How well do first-principles methods describe PuPt (Cmcm)?

Net moment. Calculations give 2.686 μB/atom with DFT (PBEsol), 2.652 μB/atom with LDA (VWN), 2.971 μB/atom with HLE17, 0 μB/atom with DFT (r2SCAN), 2.406 μB/atom with PBEsol+SOC, 2.673 μB/atom with hybrid DFT (HSE06) and 2.607 μB/atom with DFT-LDA. Experiment gives 0.1 μB (saturation moment per atom, CrB type, approximate, magnetization) and 0.11 μB (saturation moment per atom, magnetisation).